Task: estimate the r²SCAN result for tetragonal TiFe2Sn (space group P4/mmm) (cell parameters taken from TiFe2Al).
Answer: largest single-site spin moment (m_max) 0.000 μ_B

Q: What does PBEsol+SOC give for CrI2 (space group Cmc21)?
A: The largest single-site spin moment (m_max) is 3.695 μ_B and the max. abs. orbital moment on a single atom is 0.046 μ_B.
In experiments on it, the ordered moment is 2.95 μB (for Cr, 8 K, time-of-flight neutron powder diffraction).

Q: What does TASK give for cubic C4H12Br4FeAs (space group F-43m) (under +4.5% shear between [001] and [110])?
A: The largest single-site spin moment (m_max) is 3.992 μ_B.

Q: What does GGA-PBEsol give for tetragonal Ce2Pt4ZnSn3 (space group P-4m2)?
A: The largest single-site spin moment (m_max) is 0.684 μ_B, the N(E) within ~0.2 eV of E_F is 2.260 states/eV per atom and the spin polarisation in the vicinity of the Fermi level is 68.43 %.

Task: estimate the r²SCAN+rVV10 result for Mn6S4SeTe (space group Cm) (on the lattice of Cd6S4SeTe).
Answer: largest single-site spin moment (m_max) 4.618 μ_B

Q: What does HSE give for monoclinic AgNiI4 (space group C2)?
A: The largest single-site spin moment (m_max) is 1.522 μ_B.

Task: estimate the GGA-PBEsol result for rhombohedral TiRhCoSn (space group R3m).
Answer: largest single-site spin moment (m_max) 1.189 μ_B

Task: estimate the GGA-PBEsol result for MgCoCl3I (space group P1).
Answer: largest single-site spin moment (m_max) 2.344 μ_B

Task: estimate the GGA-PBEsol result for GdBiSO2 (space group Cm).
Answer: largest single-site spin moment (m_max) 6.770 μ_B

Q: What does HSE give for monoclinic K2NiPbO4 (space group P2/m) (ferromagnetic order)?
A: The largest single-site spin moment (m_max) is 1.750 μ_B.

Q: What does TASK give for cubic Ni2GeO4 (space group Fd-3m) (P = 5 GPa)?
A: The largest single-site spin moment (m_max) is 1.716 μ_B.
Measurements on Ni2GeO4 (cubic, Fd-3m) at ambient pressure find an ordered moment of 2.2 μB (for Ni, 4.2 K).

Q: What does LDA give for tetragonal K2MnBr4 (space group I4/mmm) (cell parameters taken from Rb2MnBr4)?
A: The largest single-site spin moment (m_max) is 4.290 μ_B.

Q: What does HSE give for orthorhombic CaTiH5 (space group Imma)?
A: The largest single-site spin moment (m_max) is 0.614 μ_B.

Q: What does r²SCAN give for orthorhombic MnCo2B4 (space group Immm) (all spins aligned parallel)?
A: The largest single-site spin moment (m_max) is 2.054 μ_B.

Q: What does HSE give for orthorhombic Cs2MgCoAg2S4 (space group C222)?
A: The largest single-site spin moment (m_max) is 2.560 μ_B and the median photon energy hν for optical transitions is 7.181 eV.

Q: What does HSE give for Cu2MnHfS4 (space group Fmm2)?
A: The largest single-site spin moment (m_max) is 4.451 μ_B.

Q: What does r²SCAN give for SrMnSn (space group P4/nmm) (at 2 GPa)?
A: The largest single-site spin moment (m_max) is 4.103 μ_B.

Task: estimate the HSE result for monoclinic NiOF3 (space group C2/m).
Answer: largest single-site spin moment (m_max) 2.134 μ_B

Task: estimate the r²SCAN result for GdNbO4 (space group C2/c) (+1% biaxial strain in the (001) plane).
Answer: largest single-site spin moment (m_max) 6.937 μ_B, E_strain 1.215 meV per atom and average in-plane stress (tensile positive) 1.469 GPa

Q: What does TASK give for cubic NaUO3 (space group Pm-3m)?
A: The largest single-site spin moment (m_max) is 1.138 μ_B.
As measured, NaUO3 (Pnma) has an ordered moment of 0.2 μB (for U, roughly, at a low temperature, by neutron diffraction, on a powder).

Q: What does rVV10 give for triclinic C7H7Cl2CuN7 (space group P-1)?
A: The largest single-site spin moment (m_max) is 0.531 μ_B.

Task: estimate the mBEEF result for triclinic MnC18N5H16O4 (space group P-1) (ε = +4.5% along [001], all other strain components zero).
Answer: largest single-site spin moment (m_max) 3.670 μ_B

Q: What does GGA-PBEsol give for trigonal Tl2PuCl6 (space group P-3m1)?
A: The largest single-site spin moment (m_max) is 3.951 μ_B.

Q: What does MS-PBEl give for trigonal ordered Ba1.5Sr0.5RhO4 (space group P-3m1)?
A: The largest single-site spin moment (m_max) is 0.561 μ_B.

Task: estimate the TPSS result for rhombohedral TiVO3 (space group R3c) (remark: not the ground state).
Answer: largest single-site spin moment (m_max) 1.850 μ_B

Q: What does r²SCAN give for monoclinic Mg2ScMoO6 (space group C2/m)?
A: The largest single-site spin moment (m_max) is 0.852 μ_B.

Task: estimate the r²SCAN result for hexagonal Gd2O3 (space group P-3m1) ((10-10) in-plane biaxial strain of +0.5%).
Answer: largest single-site spin moment (m_max) 6.752 μ_B, E_strain 0.207 meV per atom and average in-plane stress (tensile positive) 0.692 GPa

Task: estimate the HSE result for rhombohedral MnNbO3 (space group R-3c) (AFM, alternating (0001) planes).
Answer: largest single-site spin moment (m_max) 4.541 μ_B

Task: estimate the PBEsol+SOC result for RbMnCl3 (space group Pm-3m).
Answer: largest single-site spin moment (m_max) 4.324 μ_B and max. abs. orbital moment on a single atom 0.004 μ_B
Experiment gives RbMnCl3 (phase not stated) an ordered moment of 3.9 μB (for Mn, 4.2 K, from (100)+(003)+(101) magnetic lines, neutron diffraction).

Task: estimate the HSE result for trigonal BaCrPO6 (space group P312).
Answer: largest single-site spin moment (m_max) 1.245 μ_B

Task: estimate the GGA-PBEsol result for tetragonal U4Te3O4 (space group I4/mmm) (ε_[001] = +1.5%, uniaxial).
Answer: largest single-site spin moment (m_max) 1.894 μ_B, E_strain 0.703 meV per atom and uniaxial normal stress (compression negative) 0.781 GPa

Q: What does r²SCAN+rVV10 give for monoclinic MnSn2O2Cl2 (space group C2/m) (all spins aligned parallel)?
A: The largest single-site spin moment (m_max) is 4.492 μ_B.